Calculated properties

PBEsol run on Ag3Zn(111) surface (space group Pm-3m), 6.9 Å film finished: surface energy = 0.98 J/m2
PET-OMat-S (machine-learned potential) run on CaMoO4 (space group I41/a) finished: V/N = 13.4 Å^3/atom; vs measured: volume = 12.99 Å³/atom (298 K, diffraction)
r²SCAN run on antiperovskite Mn3AlN (space group Pm-3m), C incorporated on the N sublattice, 25% C finished: N(E) within ~0.4 eV of EF = 0.525 states/eV per atom, spin polarization P close to the Fermi level = -51.07 %, total magnetic moment per cell = 37.97 Bohr magnetons, largest on-site spin moment = 3.278 Bohr magnetons
HSE03 run on ordered Ga0.2Al0.8P(11-20) surface (space group R3m), 5.8 Å film finished: ionization potential (IP) = 5.94 eV
MACE-MPA-0 (machine-learned potential) run on MnFeNi(11-20) surface (space group P3m1), 4.9 Å film finished: surface energy = 2.41 J/m2
r²SCAN run on Ir, neutral N at an interstitial site, 27-atom cell, from the pure elements finished: ΔEf = 3.51 eV
PBE run on Li2ZnSi3(11-20) surface (space group P3m1), 8.1 Å film finished: surface energy = 0.76 J/m2
PBE run on KLaHfTiO6 (space group F-43m) finished: ΔHf = -3.11 eV/atom
LDA run on Cu2GaAlO4 (space group C2/m), neutral Al vacancy, under +2.4% of biaxial strain in the (10-10) plane, 32-atom cell, from the pure elements (remark: doubtful: it includes the strain energy of another functional's geometry) finished: ΔEf = 10.49 eV
r²SCAN run on Sc2Ge2Se5 (space group P-3m1), freestanding sheet, 2 layers finished: ionization potential (IP) = 5.95 eV
PBEsol run on ordered Hg0.5Zn0.5O (space group R3m), neutral Hg vacancy, 28-atom cell finished: average nearest-neighbor outward relaxation at the defect site = -0.006 Å, displacement d_max of the most displaced host atom = 0.250 Å
PBE run on CSi7 (space group P-4m2), neutral Si antisite on the C site, 32-atom cell finished: N(E) within ~0.4 eV of EF = 0.067 states/eV per atom
LDA run on ordered Bi2S1.5Te1.5 (space group C2/m), freestanding sheet, 1 layer finished: ionization potential (IP) = 5.96 eV
r²SCAN run on CsRb3 (space group Fm-3m), (110) surface, 4.0 Å film (remark: doubtful: the k-mesh, or the interpolation on it, may be too coarse) finished: N(E) within ~0.2 eV of EF = 0.810 states/eV per atom
PBEsol run on CrB-type CaSi (space group Cmcm), Ga incorporated on the Si sublattice, 1 in 16 finished: cell parameter a = 4.479 Å, length of lattice vector b = 10.67 Å, lattice parameter c = 3.891 Å, mean dopant–neighbour distance over the 2 closest atoms = 2.503 Å, relative change in volume per atom = 0.733 %
PBE+D4 run on Ba3NBi (space group Pm-3m) finished: V/N = 34.8 Å^3/atom
MACE-MPA-0+D3(BJ) (machine-learned potential) run on scheelite-type LuVO4 (space group I41/a), (001) surface, 8.2 Å film finished: surface energy = 0.99 J/m2
LDA run on TiSiN2O (space group P1), neutral Ti vacancy, 30-atom cell (remark: doubtful) finished: largest on-site spin moment = 0.533 Bohr magnetons
vdW-DF-cx run on TiTaSi2(010) surface (space group P-6m2), 4.4 Å film finished: electron work function = 3.29 eV
HSE06@PBE run on 4H-SnS2, freestanding sheet, 4 layers (remark: doubtful) finished: ionization potential (IP) = 7.16 eV; vs measured: SnS2 (P-3m1): ionisation energy = 6.44 eV (single crystal, 300 K, slight surface contamination, possible band bending, XPS)
SevenNet-l3i5 (machine-learned potential) run on IrCS4 (space group P21/c) finished: bulk elastic modulus = 31 GPa
MACE-MPA-0 (machine-learned potential) run on AlIn5N6 (space group P31m) finished: transverse sound velocity vt of the polycrystalline aggregate = 3.052 km/s, Debye characteristic temperature from elastic data = 410.8 K
LAK run on Si5C3 (space group Pm), neutral Si vacancy (site 3 of 5), 32-atom cell, Si-rich (remark: doubtful: it includes the strain energy of another functional's geometry) finished: ΔEf = -0.72 eV
HSE06 run on rock-salt LiCl(110) surface, 3.6 Å film finished: ionization potential (IP) = 7.91 eV
LDA run on KRbHfCl6 (space group F-43m) (remark: doubtful) finished: me* = 1.80 mₑ
LDA+SOC run on BiSbSTe2 (space group R3m) (remark: doubtful: it includes the strain energy of another functional's geometry) finished: ΔHf = -0.23 eV/atom
PBE run on rock-salt PbSe (space group Fm-3m), Sb incorporated on the Pb sublattice, 1 in 16 finished: calculated widest band gap in the vicinity of the Fermi level = 0.311 eV, calculated energy of the lowest unoccupied state relative to the highest occupied state = 0.000 eV; vs measured: undoped PbSe (Fm-3m): band gap = 0.28 eV (300 K, direct)
PBEsol run on In3GaAlAs5 (space group R3m) finished: elastic modulus C44 = 27.13 GPa, Poisson's ratio from the Hill-averaged bulk and shear moduli = 0.284, estimated Vickers hardness (empirical correlation) = 4.593 GPa, longitudinal sound speed in the polycrystalline material = 4.400 km/s, transverse sound velocity vt of the polycrystalline aggregate = 2.417 km/s, Debye characteristic temperature from elastic data = 270.7 K
MACE-MPA-0 (machine-learned potential) run on TiCuAl3(11-20) surface (space group P3m1), 4.2 Å film finished: surface energy = 1.17 J/m2
PBE+rVV10L run on Co, (111) film, about 8 Å thick finished: N(E) within ~0.2 eV of EF = 0.821 states/eV per atom, spin polarization P close to the Fermi level = -63.79 %, largest on-site spin moment = 1.729 Bohr magnetons
PBE run on orthorhombic tridymite (SiO2) (space group C2221), neutral O vacancy (site 2 of 3), 36-atom cell, Si-rich (remark: doubtful: it includes the strain energy of another functional's geometry) finished: ΔEf = 0.60 eV
PBEsol run on WTe2, freestanding sheet finished: cell parameter a = 3.428 Å, length of lattice vector b = 6.239 Å, average nearest-neighbour interatomic distance = 2.728 Å, thickness t measured between outermost atomic centres = 4.158 Å, average distance from Te to its 3 nearest neighbors = 2.749 Å